DFT results

When a (11-20) slab of MgLaNi2P2 (space group P-3m1) (5.9 Å thick) is calculated with PBEsol+DMFT, the calculated band gap is 0.00 eV.

When Cd2Si2Sb3As (space group C2) is calculated with PBEsol, the transverse speed of sound in a polycrystal is 2.190 km/s and the elastic Debye temperature is 239.1 K.

We ran optB86b-vdW on MgCd5S2Te4 (space group P1) and found that its calculated widest gap near the Fermi level is 0.366 eV and its calculated gap between filled and empty levels is 0.366 eV.

When a (100) slab of SrIrSi (space group P4/nmm) (8.2 Å thick) is calculated with HSEsol, the calculated band gap is 0.00 eV.

When S substituting for O (site 2 of 3) in NaGeSbO5 (space group C2/c) (1 in 20) is calculated with PBEsol, the calculated widest gap near the Fermi level is 1.568 eV and the calculated gap between filled and empty levels is 1.568 eV.

We ran rVV10 on Sb_{Te} (site 8 of 8) in W2TiMoTe8 (space group P3m1) (site fraction 1/24) and found that its density of states within about 0.4 eV of the Fermi level is 0.415 states/eV per atom.

When Se_{F} (site 3 of 5) in SrTaF7 (space group P21/m) (site fraction 1/28) is calculated with HSE06 (remark: doubtful), the calculated widest gap near the Fermi level is 2.484 eV.

When V_{La}^{0} in La3MoO6 (space group R-3) (supercell of 40 atoms) is calculated with TM (remark: not the ground state), the net spin moment of the cell is 8.996 μB and the largest spin moment on one atom is 2.182 μB.

We ran PBEsol on V_{Cd}^{0} (site 1 of 2) in cadmium oxide (CdO) (space group P63mc) (supercell of 32 atoms) (remark: doubtful: the moment doesn't fit the electron count, so bands are partly filled on this k-mesh) and found that its net spin moment of the cell is 1.221 μB and its largest spin moment on one atom is 0.342 μB.

We ran LDA on a (110) slab of neptunium monotelluride (NpTe) (space group Fm-3m) (12.9 Å thick) (remark: doubtful) and found that its net magnetic moment is 2.24 μB/atom.

When Ag_{Pd} (14-fold site) in Pd3B (space group Pnma) (dopant: Ag, 8.33%) is calculated with AM05, the density of states within about 0.4 eV of the Fermi level is 0.392 states/eV per atom.

When Pb3SnS4 (space group P21/m) is calculated with HSE06, the formation energy is -0.52 eV/atom.

We ran HSE06 on Ta_{Sr} in Ba2SrGe6 (space group Immm) (site fraction 1/4) and found that its density of states within about 0.4 eV of the Fermi level is 0.198 states/eV per atom.

When a neutral S-on-Tl antisite in Li2ThTl2S4 (space group C2/m) (36-atom cell) is calculated with HSE06, the calculated widest gap near the Fermi level is 2.224 eV, the calculated gap between filled and empty levels is 0.476 eV, the net spin moment of the cell is 1 μB and the largest spin moment on one atom is 0.224 μB.

We ran mBEEF on MnGeTe3 (space group R-3) and found that its net magnetic moment is 0.80 μB/atom.

We ran LDA on Zr2PdAl2 (space group P4/mbm) and found that its density of states within about 0.2 eV of the Fermi level is 0.475 states/eV per atom.

We ran PBEsol on ZrPdIn2 (space group Cmcm) and found that its volume is 19.8 Å³/atom.

When InHf3Zr2N4 (space group Cm) is calculated with PBEsol, the density of states within about 0.4 eV of the Fermi level is 0.491 states/eV per atom and the energy of mixing from InHf5N4 and InZr5N4 in the C2/m structure is -6.990 meV/atom.

When V_{Sc}^{0} (12-fold site) in Sc3AgIn2 (space group P4/mmm) (supercell of 24 atoms) is calculated with r2SCAN, the density of states within about 0.4 eV of the Fermi level is 0.782 states/eV per atom.

When V_{Ba}^{0} in barium monosilicide (BaSi) (space group Pnma) (supercell of 32 atoms) is calculated with PBEsol+D3, the density of states within about 0.4 eV of the Fermi level is 0.492 states/eV per atom.

We ran HSE12s on L21 UNi2In and found that its density of states within about 0.2 eV of the Fermi level is 0.805 states/eV per atom and its mean Fermi velocity is 3.522 10⁵ m/s.

When a (101) film of CaGe3 (about 13 Å thick) is calculated with r2SCAN, the work function is 4.24 eV.

We ran r2SCAN+D3(BJ) on a neutral O vacancy (site 1 of 10) in TaNbV2O10 (space group P1) (28-atom cell, from the pure elements) (remark: doubtful: it includes the strain energy of another functional's geometry) and found that its formation energy is 1.90 eV.

When Ti_{Ta} in gadolinium tantalate (GdTaO4) (space group P2/c) (dopant: Ti, 12.5%) is calculated with GAM, the net spin moment of the cell is 55.07 μB and the largest spin moment on one atom is 6.765 μB.

We ran PBEsol on a (010) slab of Ca3Zn (space group Pnma) (9.9 Å thick) and found that its calculated band gap is 0.00 eV.

When Sb substituting for Pb (site 3 of 4) in Pb4SnSe2Te3 (space group Fmm2) (1 in 12) is calculated with HSE06 (remark: doubtful), the substitution energy is 1.45 eV.

When the (11-20) surface of BaSrPtGe (space group R3m) (8.8 Å film) is calculated with HSE12s, the calculated band gap is 0.00 eV.

When SnGe3Pb5C (space group R3m) is calculated with SG4 (remark: doubtful: it includes the strain energy of another functional's geometry), the formation energy is 0.50 eV/atom.

We ran r2SCAN on ordered YAgTe0.25Se1.75 (space group P3m1) and found that its calculated band gap is 1.29 eV.

When ferroelectric lithium tantalate (space group R3c) is calculated with HSEsol, the calculated widest gap near the Fermi level is 5.359 eV and the calculated gap between filled and empty levels is 5.359 eV. As measured, LiTaO3 (R3c) has a band gap of 4.8 eV (powder, UV-vis diffuse reflectance).

We ran r2SCAN on a (100) slab of LaGaAl3 (space group I4mm) (10.6 Å thick) and found that its surface energy is 0.97 J/m2.

When HfTi2Si2 (space group P4/mbm) is calculated with MACE-MPA-0 (machine-learned potential), the formation energy is -0.76 eV/atom.